DFT results

With EAM (force field), we obtain for hcp gold an average volume per atom of 17.0 Å^3/atom. When it is measured, the volume is 17.77 Å³/atom (diffraction). With PBEsol, we obtain for BaMgMoWO8 (space group I-4) an average volume per atom of 13.7 Å^3/atom. Calculations on Na6O2BrI (space group P4/mmm) ((100) in-plane biaxial strain of +0.5%) with MACE-MPA-0 (machine-learned potential) yield an average volume per atom of 21.2 Å^3/atom. Calculations on Ba2TiSnO6 (space group P4/mmm) (at 4 GPa) with PBE+U yield a m_e* of 0.40 m_0.